* 1T-niobium(IV) telluride (space group P-3m1): PBE+D3(BJ) theoretical density 7.666 g cm⁻³, mean nearest-neighbour distance 2.789 angstrom, a-axis lattice constant 3.636 angstrom, c-axis lattice parameter 6.588 angstrom, mean distance between the tellurium site and the 3 closest atoms 2.789 angstrom; vs experiment: NbTe2 (C2/m): density 7.6 g/cm³; NbTe2 (P-3m1): a = 3.66 Å (nanostructure)
* Cu2FeSnS4 (space group I-42m): DFT (PBE) DOS near E_F (about ±0.2 eV) 0.343 states/eV per atom, spin polarization near E_F -59.90 %, largest on-site spin moment 3.116 μB
* orthorhombic TlGeI3 (space group Cmcm): WC hole conductivity effective mass (directional harmonic mean) 0.394 m₀
* orthorhombic PdNiGe2 (space group Pmn2_1): rev-vdW-DF2 DOS near E_F (about ±0.2 eV) 0.323 states/eV per atom